DFT results

compound  symmetry  system  theory  volume [Å³ per atom]  lab value
monoclinic SbFeO2F2  C2/c, No. 15  under biaxial strain of +2% in the (100) plane  DFT-PBEsol  13.6  unstrained SbFeO2F2 (C2/c): volume 13.15 Å³/atom (293 K, diffraction)